Calculated properties

Crystal; Space group; Functional; Calculated E_g [eV]; expt.
tetragonal YBiV₂O₈; No. 119; GW (G0W0@PBEsol); 4.44; Bi0.5Y0.5VO4 (alloy, I41/amd): band gap = 2.7 eV (diffuse reflectance onset)